DFT results

Tl2CsI3 in P-3m1 was studied in DFT (LDA), where its B_0 equals 23 GPa.

Mg2PdAg in Fm-3m was studied in EAM (force field), where its cell volume per atom equals 18.8 A^3/atom.

Al2InAg3Se6 in I-4 was studied in DFT-HSE06, where its heat of formation equals -0.70 eV atom⁻¹.

Within PBEsol+DMFT, PdPtSe4 in C2/m is found to have a max. long-lived d moment (PM state) of 0.049 μ_B, a largest unscreened (instantaneous) d-shell local moment of 0.953 μ_B and a quasiparticle mass renormalization of 1.027.

Within PET-OMat-S (machine-learned potential), K2CaCdBi2 in P-4m2 is found to have an elastic tensor component C44 of 8.05 GPa, a Poisson's ratio from the Hill-averaged bulk and shear moduli of 0.255, a polycrystalline longitudinal sound velocity of 2.543 km/s, a shear sound speed (polycrystalline) of 1.459 km/s and an elastic-constant Debye temperature T_D of 144.1 K.

Within DFT-HSE06, LaPt3Al2 in P6/mmm is found to have an electronic density of states near the Fermi level (within about 0.2 eV) of 0.298 states/eV per atom.

Within r²SCAN+D3(BJ)-ATM+SOC, Sc2Ag2S3Se in C2 ((001) in-plane biaxial strain of -2%) is found to have a computed bandgap energy of 1.93 eV.

Cu3Ti5 in P-4m2 was studied in DFT-HSE06, where its computed bandgap energy equals 0.00 eV.

CaZnHg4Se4Te2 in Cm (at 4 GPa) was studied in TASK, where its computed bandgap energy equals 1.23 eV.

AlZnLa in Imm2 was studied in r²SCAN+SOC, where its heat of formation equals -0.48 eV atom⁻¹.

Within PET-MAD-S 1.6 (machine-learned potential), SnPdF6 in R-3m (remark: without LO-TO splitting) is found to have a maximum zone-center phonon frequency (no LO-TO splitting) of 547 1/cm.

Within SCAN, ZnHgSnGeP4 in I-4 (remark: doubtful: it includes the strain energy of another functional's geometry) is found to have a heat of formation of -0.11 eV atom⁻¹.

Mg2HfS3O in Cm was studied in HSE12s, where its B_0 equals 41 GPa.

Within DFT-HSE06, sodium disulfide (NaS) in P-6m2 is found to have a computed bandgap energy of 1.94 eV.

Within DFT-PBEsol, SnGe4Se6 in C2/m is found to have a cell volume per atom of 22.9 A^3/atom.

Within r²SCAN+SOC, CsNdO2 in R-3m (at 8 GPa) is found to have a magnetization M of 0.75 Bohr magnetons per atom.

Within DFT-r2SCAN, β-Ga2Se3 in Cc (+3% biaxial strain in the (010) plane) is found to have a cell volume per atom of 26.3 A^3/atom. Experiment gives unstrained Ga2Se3 (Cc) a volume of 24.56 Å³/atom (diffraction).

Within DFT-HSE06, HgHfF6 in R-3 is found to have a computed E_g^dir of 6.455 eV.

Within DFT-r2SCAN, CuScTe2 in P-421m is found to have a harmonic average of the effective mass of holes over crystal directions of 0.269 m0.

In5B2Sb3As4 in R3m was studied in DFT-r2SCAN, where its heat of formation equals 0.07 eV atom⁻¹.

I2Br in C2 was studied in rVV10, where its cell volume per atom equals 39.4 A^3/atom.

Within DFT-PBEsol, BaPtZn2Si in I4mm is found to have a heat of formation of -0.50 eV atom⁻¹.

Within DFT-r2SCAN, CaSrBaB2O6 in Cm is found to have a cell volume per atom of 13.2 A^3/atom.

Within DFT (LDA), CGe2Si5 in I-42m is found to have a cell volume per atom of 17.1 A^3/atom.

CsGeSbI6 in P312 (at 2 GPa) was studied in DFT-r2SCAN, where its cell volume per atom equals 43.0 A^3/atom.

AlCuNiTi in F-43m (at a pressure of 8 GPa) was studied in vdW-DF-cx, where its cell volume per atom equals 12.4 A^3/atom.

GeInSbSe in P3m1 (fixed GeGaSbSe cell) was studied in rev-vdW-DF2, where its softest optical mode frequency at q = 0 (negative if unstable) equals 41.08 1/cm.

PtIrTiMg in I-4m2 was studied in HISS, where its electronic density of states near the Fermi level (within about 0.2 eV) equals 0.205 states/eV per atom and its ⟨v_F⟩ equals 8.655 10⁵ m/s.

Within DFT (LDA), Zn2Au2MgSr in P-3m1 is found to have an electronic density of states near the Fermi level (within about 0.2 eV) of 0.404 states/eV per atom.

Within AM05, NbTiN in P4/nmm is found to have an electronic density of states near the Fermi level (within about 0.4 eV) of 0.581 states/eV per atom.

AgLu3O6 in P-1 was studied in rev-vdW-DF2 (remark: doubtful: it includes the strain energy of another functional's geometry), where its heat of formation equals -2.89 eV atom⁻¹.

Zn7P in Fm-3m was studied in PET-MAD-S 1.6 (machine-learned potential), where its heat of formation equals 0.09 eV atom⁻¹.